DFT results

| Compound | Space group | Case | experimental value | Method | Remark | Result |
|---|---|---|---|---|---|---|
| Ag2LiSbCl6 | R3, no. 146 | - | - | hybrid DFT (HSE06) | - | calculated smallest direct gap 4.180 eV |
| CuY3Se6 | P-1, no. 2 | +2% uniaxial strain along [001] | - | hybrid DFT (HSE06) | - | volume 25 Å³/atom |
| Sc4Te3S4 | C2/m | on the lattice of Y4Te3S4 | - | M06-HF | doubtful: a control may not isolate what it is meant to, or may not be quite as described | calculated smallest direct gap 6.233 eV |
| GaNi2Mn | P4/mmm, no. 123 | - | GaNi2Mn (Fm-3m): formation enthalpy -119 kJ/mol (give or take 0.04, by high-temperature direct reaction calorimetry) | DFT (LDA) | - | formation energy -0.2 eV/atom |
| Ag2KAsCl6 | R-3, no. 148 | - | - | DFT (r2SCAN) | - | calculated smallest direct gap 3.362 eV |
| RuTiTaO6 | P42nm | - | - | hybrid DFT (HSE06) | - | calculated band gap 1.7 eV |
| Ga2AlSb3 | F222 | - | - | hybrid DFT (HSE06) | - | calculated band gap 0.0 eV |
| Ca2MnI6 | R-3 | - | - | r2SCAN+rVV10 | - | bulk modulus 15 GPa |
| Na3InCl6 | R-3 | - | - | WC | - | formation energy -1.6 eV/atom |
| C5H4P2O3Se2 | P-1, no. 2 | - | - | rVV10 | doubtful: the cell isn't fully relaxed | hole mass (harmonic mean over directions) 1.808 m_e; shear modulus (Hill average) 4.77 GPa; Young's modulus (Hill average) 12.84 GPa; Poisson's ratio (Hill average) 0.346 |
| SnAl5Pd3Ru3 | Cmm2, no. 35 | on the lattice of Ru3Pd3Al5Ga | - | AM05 | - | density of states within about 0.4 eV of the Fermi level 0.247 states/eV per atom |
| NbTiCr2N4 | Cm, no. 8 | - | - | vdW-DF-cx | doubtful: it includes the strain energy of another functional's geometry | formation energy -1.3 eV/atom |